DFT results

crystal, space group, system, method, remark, result, expt.
Rb2NaInI4, P2/m, -, LDA, -, calculated widest gap near the Fermi level 2.684 eV; calculated gap between filled and empty levels 2.684 eV, -
ZnCs2Si, Cmcm, "neutral Cs vacancy defect (Vac_{Cs}), 32-atom supercell", PBEsol, "doubtful: the moment doesn't fit the electron count, so bands are partly filled on this k-mesh", calculated widest gap near the Fermi level 0.557 eV; calculated gap between filled and empty levels 0.000 eV, -
Na4CoO4, P-1, "neutral Na vacancy (site 3 of 4), 36-atom cell", HSE06, not the ground state, calculated widest gap near the Fermi level 0.939 eV; calculated gap between filled and empty levels 0.138 eV; net spin moment of the cell 19 μB; largest spin moment on one atom 3.196 μB, -
PdGeS3, -, "In substituting for Pd in a sheet, 1 in 4", PBEsol, doubtful, calculated widest gap near the Fermi level 0.545 eV, -
LuLaCs2S4, P-3m1, "neutral interstitial H atom (H_{i}), 32-atom supercell", BEEF-vdW, -, calculated widest gap near the Fermi level 1.304 eV; calculated gap between filled and empty levels 0.188 eV, -
wurtz-stannite GaCd2AgSe4, Pmn2_1, "neutral Se vacancy defect (Vac_{Se}) (site 2 of 3), 32-atom supercell", HSE06, -, calculated widest gap near the Fermi level 1.791 eV; calculated gap between filled and empty levels 1.791 eV, "undoped GaCd2AgSe4 (Pmn21): band gap = 1.7 eV (293 K, optical absorption edge)"
zircon-type VScO4, I4_1/amd, "Fe substituting for vanadium (Fe_{V}), 25% Fe doping", r²SCAN+rVV10, -, calculated widest gap near the Fermi level 0.806 eV; calculated gap between filled and empty levels 0.806 eV, "undoped VScO4 (I41/amd): optical gap = 3.49 eV (77 K, lowest band of the luminescence excitation spectrum)"
SO3, P2_1/c, -, DD-PBE0, -, calculated widest gap near the Fermi level 10.03 eV; calculated gap between filled and empty levels 10.03 eV, -